When Rb₂AgVS₄ in Fddd is calculated with B3LYP, the a-axis length is 5.990 Å, the unit-cell edge length b is 13.926 Å and the lattice parameter c is 24.029 Å. Experiment gives it a = 5.82, b = 13.359, c = 23.184 Å (diffraction, on the paper's own axes).
We ran OFR2 on covellite CuS and found that its net magnetization is 0.00 μB/atom.
When scheelite-type BaMoO4 in I41/a is calculated with revPBE+D3 (remark: the highest polar mode's), the zone-center TO phonon frequency is 793 cm⁻¹.
When hexagonal LaBr₃ is calculated with rev-vdW-DF2, the calculated Eg (direct) is 3.03 eV. In the lab, it shows an optical gap of 5.4 eV (10 K, synchrotron luminescence excitation spectra).
When Cs₂HfF₆ in P-3m1 is calculated with BLYP, the formation energy is -3.55 eV atom⁻¹.
We ran HSE06+D3 on cotunnite-type SrH₂ and found that its a-axis length is 6.211 Å, its unit-cell edge length b is 3.780 Å and its lattice parameter c is 7.160 Å. In experiments on it, a = 6.382, b = 3.874, c = 7.322 Å (powder X-ray diffraction, on the paper's own axes).
When MnSiO₃ clinopyroxene is calculated with rVV10, Reuss's bound, as under hydrostatic pressure, the bulk modulus K is 72 GPa. Experiment gives it a bulk modulus of 102 GPa (clinopyroxene P21/c).
We ran BEEF-vdW on Ba₂V₂Te₂O₁₁ in P2₁/m and found that its a-axis length is 7.717 Å, its unit-cell edge length b is 7.819 Å, its lattice parameter c is 9.821 Å and its crystallographic angle β is 94.02 °.
We ran OFR2 on Heusler Co₂FeGa and found that its net magnetization is 1.25 μB/atom. Experiment gives it a saturation moment per atom of 1.3 μB (low temperature compared to Tc, SQUID magnetometry).
When Sc₅Sn₃ in P6₃/mcm is calculated with PBE+D3, the net magnetization is 0.00 μB/atom.
When zircon GdVO₄ is calculated with r2SCANh (remark: in its own antiferromagnetic order), the net magnetization is 0.00 μB/atom.
When KIO₄ in I4₁/a is calculated with r2SCANh, the high-frequency relative permittivity is 2.56.
We ran QSGW on alpha-CsCl in Pm-3m (on the r2SCAN+rVV10 structure) and found that its calculated band gap is 9.45 eV. In the lab, it shows a band gap of 8.3 eV (CsCl type, mostly low-temperature values).
When rhombohedral CsGeBr₃ is calculated with r2SCAN-L, the a-axis length is 7.912 Å and the lattice parameter c is 10.058 Å. When CsGeBr3 (R3m) is measured, a = 7.905, c = 9.976 Å (powder X-ray diffraction).
When rock salt VN in Fm-3m is calculated with revPBE, the longitudinal elastic wave velocity is 8.77 km/s, the shear sound velocity is 4.91 km/s and the T_Debye is 783 K. When it is measured, the Debye temperature is 420 K (B1, calorimetric, computed per mole of metal atoms, not per mole of all atoms, low-temperature specific heat).
When rock salt CsH is calculated with revTPSS, the C33 is 23.0 GPa, the C44 is 5.4 GPa and the C66 is 5.4 GPa.
We ran HSE06+D3 on L12 Pd₃Sn in Pm-3m and found that its a-axis length is 3.930 Å. When it is measured, a = 3.97 Å (cubic (fcc)).
We ran G₀W₀@r2SCAN on Li₄GeS₄ in Pnma (at the r2SCAN geometry) and found that its calculated band gap is 4.56 eV. In the lab, it shows a band gap of 4.13 eV (orthorhombic).
We ran HSE06+D3 on NH6AsO4 in I-42d and found that its high-frequency relative permittivity is 2.39.
When wolframite-type MgWO4 in P2/c is calculated with PBE0, the C33 is 298 GPa, the C44 is 75.7 GPa and the C66 is 39.8 GPa.
When hcp Cd is calculated with DFT (LDA), the bulk modulus K is 68 GPa. When Cd (P63/mmc) is measured, the bulk modulus is 46.7 GPa (300 K).
When DyVO4 in I41/amd is calculated with vdW-DF3-opt2, the formation energy is -3.24 eV atom⁻¹.
When orthorhombic YFeO₃ in Pnma is calculated with PBE0 (remark: in its own antiferromagnetic order), the net magnetization is 0.00 μB/atom.
We ran revPBE+D3 on alpha-TiPd and found that its V/N is 14.7 Å³/atom. In the lab, TiPd (Pm-3m) shows a volume of 16.08 Å³/atom (diffraction).
We ran PET-OMATPES (a learned potential that was trained on r2SCAN), at its own relaxed structure and not DFT's on H₄B₂O₄ in P2₁/c and found that its V/N is 8.7 Å³/atom. In experiments on it, the volume is 8.98 Å³/atom (273 K, diffraction).
We ran DFT (r2SCAN) on scheelite-type CaMoO₄ in I4₁/a and found that its cohesive energy per atom is 5.93 eV atom⁻¹.
When claudetite (As2O3) in P21/c is calculated with DFT-PBE, the a-axis length is 4.670 Å, the unit-cell edge length b is 14.366 Å, the lattice parameter c is 7.124 Å and the crystallographic angle β is 127.03 °. Experimentally, As2O3 (P21/c) has a = 4.546, b = 13.001 Å (X-ray diffraction, on the paper's own axes).
We ran MS2 on HoPt₂ in Fd-3m and found that its V/N is 18.0 Å³/atom. As measured, HoPt2 (Fd-3m) has a volume of 18.19 Å³/atom (diffraction).
When rock salt YbTe is calculated with PBE0, the calculated band gap is 2.04 eV. Measurements on it find a band gap of 2.0 eV.
We ran MS2 on Cs₃Bi₂Br₉ in P-3m1 and found that its a-axis length is 8.047 Å and its lattice parameter c is 9.938 Å. Experimentally, it has a = 7.967, c = 9.842 Å (layered vacancy-ordered perovskite, 300 K, powder XRD).
We ran PBE+D3 on monazite NdPO₄ and found that its bulk modulus K is 119 GPa. In the lab, it shows a bulk modulus of 127 GPa (polycrystal).
When CsCl-type YIr is calculated with rev-vdW-DF2, the a-axis length is 3.409 Å. When it is measured, a = 3.4 Å.